Calculated properties

DFT-r2SCAN gives Tl2ZnI4 (P21) a lattice constant a of 7.835 Å, a lattice constant b of 8.171 Å and a lattice constant c of 9.409 Å. When it is measured, a = 7.661, b = 7.971 Å (diffraction, on the paper's own axes). DFT-r2SCAN predicts that ScGe2 (C2/c) has a lattice constant a of 5.404 Å, a lattice constant b of 5.403 Å and a lattice constant c of 15.36 Å. r2SCAN+D3(BJ) gives In8TeS2Se5 (P3m1) a lattice constant a of 4.023 Å and a lattice constant c of 33.78 Å. DFT-r2SCAN predicts that Ag8Sn (I4/mmm) has a lattice constant a of 8.784 Å and a lattice constant c of 4.183 Å. DFT-PBEsol gives a (001)-oriented slab of Y5Ir2 (≈7-Å-thick layer) a lattice constant a of 6.437 Å, a lattice constant b of 8.446 Å, a mean distance to the nearest neighbour of 2.701 Å and a height between the outermost atoms of 5.705 Å. rVV10 predicts that Gd substituting for Ta (site 2 of 2) in 6R-TaSe2 (R3m) (1 in 8) has a lattice constant a of 3.588 Å, a lattice constant c of 38.14 Å, a mean distance from the doped site to its 6 nearest neighbours of 2.809 Å and a change in volume per atom of 4.104 %. DFT-r2SCAN gives a silicon substitutional on aluminum (SiAl) in CoAlF6 (R-3) (site fraction 1/4) a lattice constant a of 4.894 Å, a lattice constant c of 12.93 Å, a mean distance from the doped site to its 6 nearest neighbours of 1.694 Å and a change in volume per atom of -0.945 %. DFT-r2SCAN predicts that a manganese substitutional on indium (MnIn) in AuIn2 (Fm-3m) (site fraction 1/16) has a lattice constant a of 6.543 Å, a mean distance from the doped site to its 4 nearest neighbours of 2.787 Å and a change in volume per atom of -1.001 %. DFT-r2SCAN predicts that MgRu2Sn2 (P4/mbm) has a lattice constant a of 7.452 Å and a lattice constant c of 3.209 Å. DFT-r2SCAN gives FeB (I41/amd) a lattice constant a of 2.919 Å, a lattice constant c of 15.34 Å, a density of 6.777 g/cm³, a mean distance to the nearest neighbour of 1.965 Å and a mean distance from Fe to its 7 nearest neighbours of 2.172 Å. In the lab, FeB (Pnma) shows a density of 6.75 g/cm³. DFT-r2SCAN predicts that a tantalum substitutional on niobium (TaNb) in Nb2Co2GaSb (I-42d) (site fraction 1/8) has a lattice constant a of 5.816 Å, a lattice constant c of 11.60 Å, a mean distance from the doped site to its 10 nearest neighbours of 2.747 Å and a change in volume per atom of -0.058 %. DFT-PBEsol gives a cadmium substitutional on thallium (CdTl) in ordered TlTe0.5S1.5 (Pnma) (site fraction 1/8) a lattice constant a of 8.028 Å, a lattice constant b of 12.84 Å, a lattice constant c of 6.021 Å, a mean distance from the doped site to its 6 nearest neighbours of 2.887 Å and a change in volume per atom of -0.464 %. DFT-r2SCAN predicts that a tin substitutional on aluminum (SnAl) in Ba2CaAl2As4 (P-1) (site fraction 1/8) has a lattice constant a of 4.223 Å, a lattice constant b of 7.776 Å, a lattice constant c of 8.268 Å, a mean distance from the doped site to its 4 nearest neighbours of 2.707 Å and a change in volume per atom of 1.362 %. DFT-r2SCAN predicts that Cr4InGeC2 (P-6m2) has a lattice constant a of 2.940 Å and a lattice constant c of 12.46 Å. DFT-r2SCAN gives Cu substituting for Al in NiAs-type AlAs (P63/mmc) (16.7% Cu) a lattice constant a of 3.779 Å, a lattice constant c of 5.757 Å, a mean distance from the doped site to its 6 nearest neighbours of 2.601 Å and a change in volume per atom of -1.487 %. DFT-r2SCAN gives Ag12Zn3Sn (P4/mmm) a lattice constant a of 4.138 Å and a lattice constant c of 15.94 Å. DFT-r2SCAN predicts that an antimony substitutional on iridium (SbIr) in IrGe4 (P3121) (site fraction 1/6) has a lattice constant a of 6.308 Å, a lattice constant c of 7.930 Å, a mean distance from the doped site to its 8 nearest neighbours of 2.914 Å and a change in volume per atom of 3.940 %. DFT-r2SCAN predicts that a sheet of Nb3Br8 has a lattice constant a of 7.126 Å and a height between the outermost atoms of 3.751 Å. DFT-r2SCAN predicts that Cs4O5At (I4) has a lattice constant a of 9.094 Å and a lattice constant c of 6.020 Å. DFT-r2SCAN predicts that a magnesium substitutional on silicon (MgSi) (6-fold site) in gamma-Si3N4 (dopant: Mg, 16.7%) has a lattice constant a of 7.858 Å, a mean distance from the doped site to its 6 nearest neighbours of 2.026 Å and a change in volume per atom of 5.007 %. DFT-r2SCAN predicts that BaMo3Te3 (P63/m) has a lattice constant a of 9.658 Å, a lattice constant c of 4.599 Å, a density of 7.224 g/cm³, a mean distance to the nearest neighbour of 2.865 Å and a mean distance from Ba to its 12 nearest neighbours of 3.748 Å. As measured, it has a = 9.41, c = 4.57 Å. DFT-HSE06 gives a carbon substitutional on oxygen (CO) (site 4 of 4) in monoclinic LaTaO4 (site fraction 1/16) a lattice constant a of 7.780 Å, a lattice constant b of 5.597 Å, a lattice constant c of 7.804 Å, a mean distance from the doped site to its 2 nearest neighbours of 2.160 Å and a change in volume per atom of 1.976 %. DFT-r2SCAN predicts that a sulfur substitutional on oxygen (SO) in LaCuO3 (R-3c) (site fraction 1/24) has a lattice constant a of 5.541 Å, a lattice constant c of 13.30 Å, a mean distance from the doped site to its 2 nearest neighbours of 2.130 Å and a change in volume per atom of 3.183 %. DFT-r2SCAN predicts that a gold substitutional on molybdenum (AuMo) in C11b MoGe2 (site fraction 1/16) has a lattice constant a of 3.332 Å, a lattice constant c of 8.226 Å, a mean distance from the doped site to its 10 nearest neighbours of 2.791 Å and a change in volume per atom of 1.182 %.